Simulation summary

## B2 PdMg
r2SCAN results
remark: without LO-TO splitting
maximum zone-center phonon frequency (no LO-TO splitting): 244 cm^-1

## Ni$_2$FeMn (space group Pmmm)
r2SCAN results
magnetization M: 0.00 Bohr magnetons per atom

## ZrMg$_4$SiO$_8$ (space group C2/m)
rigid-ion Morse (force field) results
remark: without LO-TO splitting
maximum zone-center phonon frequency (no LO-TO splitting): 878 cm^-1

## Ga$_3$AsSb$_2$ (space group P3m1), +2.4% [1$\bar{1}$00] uniaxial strain
PET-MAD-S 1.6 (machine-learned potential) results
mean atomic volume: 27.2 Å^3/atom

## PtSi (space group Fm$\bar{3}$m)
PBEsol results
enthalpy of formation: -0.36 eV per atom
experiment: PtSi (Pnma): formation enthalpy -120 kJ/mol (298.15 K)

## Cd$_3$S$_2$Se (space group P3m1), ε$_{biax}$ = -1% in the (10$\bar{1}$0) plane
PBEsol results
calculated minimum vertical band gap: 0.687 eV

## ZrHfSiGeO$_8$ (space group I$\bar{4}$m2), ε$_{biax}$ = +3.6% in the (001) plane
PBE results
strain energy: 27.20 meV/atom
half-trace of the in-plane stress tensor (compression negative): 9.746 GPa

## Bi2TiWO8 (space group C2), -1.2% uniaxial strain along [010]
PET-OMat-S+D3(BJ) (machine-learned potential) results
strain energy: 0.767 meV/atom
σ$_{uniaxial}$ (tensile > 0): -1.626 GPa